Measurements on unstrained O3SrTi (I4/mcm) find a volume of 11.84 Å³/atom (diffraction). tetragonal O₃SrTi (-1.2% biaxial strain in the (001) plane) was studied in GGA-PBE, where its average volume per atom equals 12.0 Å³/atom.
delta′-NbN (P63/mmc) was studied in LDA, where its mean density of states in a window of roughly ±0.2 eV centred on EF equals 0.204 states/eV per atom and its average Fermi velocity equals 4.732 10⁵ m/s.
Co₃FeGeNi₃ (P4mm) (-2.4% uniaxial strain along [100]) was studied in GGA-PBEsol, where its mean density of states in a window of roughly ±0.2 eV centred on EF equals 0.941 states/eV per atom, its spin polarisation of the electronic states near the Fermi level equals -35.53 %, its maximum site-projected spin moment equals 2.497 μ_B, its elastic strain energy equals 2.642 meV per atom and its σ (uniaxial, tension positive) equals -3.272 GPa.
Measurements on unstrained Se (β, P21/c) find a band gap of 1.74 eV. Within rev-vdW-DF2, Se (P2₁/c) (-1.5% biaxial strain in the (001) plane) is found to have a theoretical energy band gap of 0.92 eV.
Within PBE+D3(BJ), AgLaSeTe (R3m) (remark: doubtful: the cell's symmetry or starting geometry may have kept it from a lower structure) is found to have a unit cell dimension a of 4.585 Å, a unit-cell parameter c of 18.13 Å, a ρ_calc of 6.845 g/cm³, an average distance from each atom to its closest neighbor of 2.871 Å, a shortest center-to-vertex distance in the Ag coordination polyhedron of 2.821 Å and a distance from Ag to its farthest first-shell neighbor of 2.821 Å.
Within LDA, a sheet of GaSbSe3 is found to have a direction-averaged hole mass mh (harmonic mean) of 0.344 m_0.
CdMgO₃Zn (P1) (P1 order with 69% unlike pairs) was studied in GGA-PBEsol, where its direction-averaged hole mass mh (harmonic mean) equals 0.523 m_0 and its E_rel (reference: Cm ordering, 50% unlike pairs) equals -18.77 meV per atom.
Within GGA-PBEsol, Cu₃Ir (C2/m) is found to have an average volume per atom of 12.2 Å³/atom.
GeHfMg₂O₆ (R3) (+1.5% biaxial strain in the (0001) plane) was studied in GGA-PBE, where its effective mass of electrons equals 0.44 m_0.
Within MACE-MPA-0 (machine-learned potential), cubic NbO₃Sr (-0.75% biaxial strain in the (001) plane) is found to have an elastic strain energy of 1.837 meV per atom and a mean biaxial stress (tension positive) of -2.958 GPa.
In experiments on AlO3Sc (Pnma), the transverse speed of sound is 4.86 km/s (polycrystal, bulk density 4.15 g/cm3). In experiments on AlO3Sc (perovskite, Pnma), the longitudinal speed of sound is 10.08 km/s (isotropic aggregate value). AlO₃Sc (R3̄) was studied in SevenNet-0 (machine-learned potential), where its stiffness matrix element C44 equals 97.78 GPa, its Poisson's ratio (Voigt–Reuss–Hill average) equals 0.294, its isotropic aggregate VP equals 9.036 km s⁻¹, its polycrystalline transverse sound velocity equals 4.880 km s⁻¹ and its elastic Debye temperature θD equals 745.7 K.
Within r2SCAN+rVV10, Bi₂O₆ScTi (R3) (-3% biaxial strain in the (0001) plane) is found to have a mean density of states in a window of roughly ±0.2 eV centred on EF of 0.589 states/eV per atom.
In4Ga4P3As5 (P3m1) was studied in GGA-PBE, where its formation energy per atom equals -0.26 eV atom⁻¹.
Within GGA-PBEsol, ordered Hg₀.₅Zn₀.₅S₀.₇₅Se₀.₂₅ (P3m1) is found to have a ρ_calc of 6.384 g/cm³, an average distance from each atom to its closest neighbor of 2.408 Å, a unit cell dimension a of 3.984 Å and a mean distance between the mercury site and the 4 closest atoms of 2.553 Å.
GaO₆Sc₃ (R3) (at 5 GPa) was studied in r2SCAN+D3(BJ)-ATM (remark: doubtful), where its effective mass of electrons equals 0.96 m_0.
Experimentally, unstrained GeO2 (rutile, P42/mnm) has an optical gap of 5.35 eV (direct-allowed transition). rutile GeO₂ (-1.5% biaxial strain in the (001) plane) was studied in GW (G₀W₀@PBE), where its theoretical lowest direct band-gap energy E_dir equals 3.244 eV.
C₂Hf₃N₆Nb₅ (Amm2) (-1% biaxial strain in the (001) plane) was studied in GGA-PBE, where its mean density of states in a window of roughly ±0.4 eV centred on EF equals 0.344 states/eV per atom, its elastic strain energy equals 3.939 meV per atom and its mean biaxial stress (tension positive) equals -5.590 GPa.
When unstrained CoLa2O4 (phase not stated) is measured, the ordered moment is 2.9 μB (single crystal, for Co, same in both magnetic phases, not corrected for zero-point reduction, neutron diffraction). Within GGA-PBE, CoLa₂O₄ (I4/mmm) (on the lattice of Nd2CoO4) is found to have a mean density of states in a window of roughly ±0.2 eV centred on EF of 0.340 states/eV per atom, a spin polarisation of the electronic states near the Fermi level of -68.18 % and a maximum site-projected spin moment of 1.391 μ_B.
Ba2BiVO6 (P4/mmm) was studied in GGA-PBE, where its magnetic moment equals 0.07 Bohr magnetons per atom.
Within GGA-PBEsol, ordered W₀.₅Mo₀.₅ (R3̄m) is found to have a mean density of states in a window of roughly ±0.2 eV centred on EF of 0.801 states/eV per atom and an average Fermi velocity of 6.615 10⁵ m/s.
Within r²SCAN, BCCuFe (Amm2) (remark: not the ground state) is found to have a theoretical energy band gap of 0.00 eV.
Within GGA-PBEsol, ordered Sn₀.₅Si₀.₅ (Pmma) (-1% biaxial strain in the (010) plane) is found to have a distance from Si to its farthest first-shell neighbor of 2.579 Å and a lattice strain perpendicular to the (010) planes of 1.055 %.
InAlPAs (R3m) (-1.5% biaxial strain in the (0001) plane) was studied in LDA (remark: without LO-TO splitting), where its top zone-centre optical mode equals 403 cm⁻¹.
Within GGA-PBE, ordered ZrCoP₀.₅Sb₀.₅ (R3m) is found to have a stiffness matrix element C33 of 248.1 GPa and a stiffness matrix element C44 of 79.80 GPa.
Within GGA-PBEsol, ordered Ta₁.₅Nb₁.₅CN₂ (Cm) (-1% biaxial strain in the (001) plane) is found to have a theoretical energy band gap of 0.00 eV.
Within PBE0, ordered SrI₀.₂₅Br₁.₇₅ (Cm) is found to have a theoretical energy band gap of 5.83 eV.
Experimentally, unstrained Cu2O (Pn-3m) has a band gap of 2.0 eV (bulk). cuprite Cu₂O (+1% uniaxial strain along [110]) was studied in LDA, where its theoretical energy band gap equals 0.57 eV.
CoRuSi₈Zr₂ (P2/m) (at 2.5 GPa) was studied in GGA-PBE, where its average volume per atom equals 15.9 Å³/atom.
Within r²SCAN, AlN (F4̄3m) (+2% uniaxial strain along [001], other dimensions held) is found to have an elastic strain energy of 3.994 meV per atom and a σ (uniaxial, tension positive) of 6.114 GPa.
Within r2SCAN+D3(BJ), TiSnS4 (Cm) is found to have a unit cell dimension a of 24.15 Å, a length of lattice vector b of 3.531 Å, a unit-cell parameter c of 6.229 Å, a ρ_calc of 3.815 g/cm³, an average distance from each atom to its closest neighbor of 2.466 Å and an interaxial angle β in the conventional cell of 104.9 degrees.
Within PBE+U, Sr6ZnV2O12 (C2/m) is found to have a maximum site-projected spin moment of 0.000 μ_B.
ordered Ge₀.₅Si₂.₅N₄ (Pm) (+1% uniaxial strain along [010]) was studied in r²SCAN, where its average volume per atom equals 10.8 Å³/atom.